YGe2 (space group I41/amd) | HSE06 | volume 21.6 Å³/atom
GeAsSe (space group No. 52) | PET-MAD-S 1.6+D3(BJ) (machine-learned potential) | volume 25.7 Å³/atom [measured: volume = 24.94 Å³/atom (diffraction)]